DFT results

| compound | symmetry | case | functional | result | experimental value |
|---|---|---|---|---|---|
| NiFe | #59 | - | r2SCAN | total magnetic moment per atom 1.71 μB/atom | NiFe (alloy, Fm-3m): saturation moment per atom 1.64 μB (magnetic induction) |
| Ag | Fm-3m | - | LDA | mean atomic volume 16.0 Å^3/atom | volume 17.06 Å³/atom (diffraction) |
| Li4MnF7 | #216 | - | PBE | maximum local spin moment 3.697 μ_B | - |
| Ta2NbWO8 | C2/m | -1.2% biaxial strain in the (001) plane | AM05 | DOS within ~0.4 eV of E_F 0.434 states/eV per atom | - |
| Sn2ZrPtS4Se4 | - | isolated sheet, in-plane uniaxial ε = +1.5%, ⊥ shortest lattice translation | PBE0@PBE | ionisation energy 6.74 eV | - |
| HfCoIrSi2 | #67 | - | PET-OMat-S (machine-learned potential) | ΔH_f -0.80 eV/atom | - |
| cubic ZnS | - | uniaxial strain ∥ [001]: +0.8% | SCAN | electron effective mass 0.19 m_0 | unstrained ZnS (zincblende, F-43m): electron mass 0.34 m_e (average mass at zone centre) |
| Bi2TiAlO6 | #225 | at 6 gigapascals | PBEsol | mean atomic volume 11.0 Å^3/atom | - |